Simulation summary

DFT (PBE) predicts that ε-NbN (input structure in space group P63/mmc) has a lattice constant a of 2.990 Å, a lattice constant c of 11.25 Å, a density of 8.155 g/cm³, a mean distance to the nearest neighbour of 2.216 Å and a shortest distance from Nb to another atom of 2.205 Å. As measured, NbN (P63/mmc) has a = 2.951, c = 11.248 Å (ε, TiAs type, 298 K). As measured, NbN (cubic, Fm-3m) has a density of 8.47 g/cm³ (298 K).

r2SCAN meta-GGA predicts that tetragonal AlPO4 (space group I-4) ((001) biaxial strain, ε = -1.5%) has a lattice constant a of 4.922 Å, a lattice constant c of 7.436 Å, a density of 2.248 g/cm³, a mean distance to the nearest neighbour of 1.563 Å, a shortest distance from P to its first shell of neighbours of 1.528 Å and a longest distance from P to its first shell of neighbours of 1.528 Å. In experiments on unstrained AlPO4 (I-4), a = 4.85, c = 6.6 Å (diffraction). In experiments on unstrained AlPO4 (phase not stated), the density is 2566 kg/m³ (298 K).

r2SCAN+D3(BJ) predicts that Pt4Se7Te (space group Cm) (-1.6% biaxial strain in the (001) plane) has a lattice constant a of 10.22 Å, a lattice constant b of 7.426 Å, a lattice constant c of 8.405 Å, a density of 9.683 g/cm³, a mean distance to the nearest neighbour of 2.520 Å and a shortest distance from Pt to its first shell of neighbours of 2.500 Å.

DFT (PBEsol) gives tetragonal Pd2NiGe2Si (space group P-4m2) ((001) biaxial strain, ε = -1.2%) a lattice constant a of 3.306 Å, a lattice constant c of 7.846 Å, a density of 8.614 g/cm³, a mean distance to the nearest neighbour of 2.474 Å, a shortest distance from Ge to its first shell of neighbours of 2.542 Å and a longest distance from Ge to its first shell of neighbours of 2.938 Å.

PBE+U gives rhombohedral MgCoMn3O8 (space group R-3m) a lattice constant a of 5.871 Å and a lattice constant c of 14.96 Å.

DFT (PBE) gives PdPtCo2O4 (space group C2/m) a lattice constant a of 12.03 Å, a lattice constant b of 2.859 Å, a lattice constant c of 4.945 Å, a density of 9.530 g/cm³, a mean distance to the nearest neighbour of 1.935 Å and a β of the conventional cell of 97.87 °.

DFT (PBEsol) gives tetragonal TiNbN2 (space group P4/mmm) ((001) biaxial strain, ε = -1.6%) a lattice constant a of 2.999 Å, a lattice constant c of 4.318 Å, a density of 7.218 g/cm³, a mean distance to the nearest neighbour of 2.120 Å, a shortest distance from N to its first shell of neighbours of 2.120 Å and a longest distance from N to its first shell of neighbours of 2.159 Å.

DFT (PBE) gives a 2D sheet of VGe2As a lattice constant a of 3.720 Å, a mean distance to the nearest neighbour of 2.507 Å, a height between the outermost atoms of 4.096 Å, a shortest distance from As to its first shell of neighbours of 2.451 Å and a longest distance from As to its first shell of neighbours of 2.698 Å.

DFT-LDA gives AgSe (space group Cccm) (remark: doubtful) a lattice constant a of 4.987 Å.

DFT (PBEsol) gives rhombohedral La3Ir8Ag (space group R3m) ((0001) biaxial strain, ε = +0.75%) a lattice constant a of 5.398 Å, a lattice constant c of 26.22 Å, a density of 15.52 g/cm³, a mean distance to the nearest neighbour of 2.775 Å, a shortest distance from La to its first shell of neighbours of 3.076 Å and a longest distance from La to its first shell of neighbours of 3.695 Å.

DFT (PBEsol) gives Co (space group Fm-3m) (spins ferromagnetic) a lattice constant a of 3.463 Å, a density of 9.425 g/cm³ and a mean distance to the nearest neighbour of 2.449 Å. In the lab, Co (fcc, Fm-3m) shows a density of 8.8 g/cm³ (298 K). In the lab, Co (β, fcc, Fm-3m) shows a = 3.55 Å.

DFT (PBE) predicts that tetragonal CoNi2Si6 (space group I4/mmm) ((110) biaxial strain, ε = -0.5%) has a lattice constant a of 3.825 Å, a lattice constant c of 16.06 Å, a density of 4.874 g/cm³, a mean distance to the nearest neighbour of 2.321 Å, a shortest distance from Ni to its first shell of neighbours of 2.326 Å and a longest distance from Ni to its first shell of neighbours of 2.360 Å.